[r2SCAN] monoclinic Cu2Na3O12P3 in No. 15: total magnetic moment per atom = 0.0 Bohr magnetons per atom
[r²SCANh] orthorhombic AgMnNaTe2 in No. 43: largest local moment = 4.44 Bohr magnetons, saturation magnetisation μ_0M_s = 0.00 T, energy gain of the FM state over the most stable alternative spin configuration = -52 meV per magnetic atom
[r2SCAN] tetragonal MgOsSi in No. 129: volume per atom = 17 Å³ per atom
[r²SCAN+rVV10] monoclinic CdHgO2 in No. 12: volume per atom = 15 Å³ per atom [lab value: volume = 15.04 Å³/atom (diffraction)]
[r2SCAN] zircon GdO4V, element: Li: maximum strain on full Li insertion = 2.1 %, average Li intercalation voltage = 1.32 V, interstitial lithium storage capacity = 96 mAh/g
[PBE] rhombohedral N5V4Zr in No. 166: shear modulus G = 146 GPa, E-modulus = 370 GPa
[r²SCAN+U] tetragonal CaF6U in No. 84: computed band gap = 1.9 eV
[HSE06+D3] HI in Cmc21: volume per atom = 28 Å³ per atom [lab value: HI (C2/c): volume = 28.91 Å³/atom (diffraction)]
[r2SCAN] Cs2KCuF6 in Fm-3m: total magnetic moment per atom = 0.0 Bohr magnetons per atom
[PBE] hexagonal CuSc2Sn3Ti3 in No. 193: volume per atom = 20 Å³ per atom
[PBE] orthorhombic BBe2Ni in No. 62: mass density = 4.57 g/cm^3, energy above the lowest-energy combination of other phases = 23 meV/atom, energy of cohesion = 4.86 eV/atom, density of states at the Fermi level = 0.37 per eV per atom
[r²SCAN+U] tetragonal CrO6RuSb in No. 102: ΔHf = -1.8 eV/atom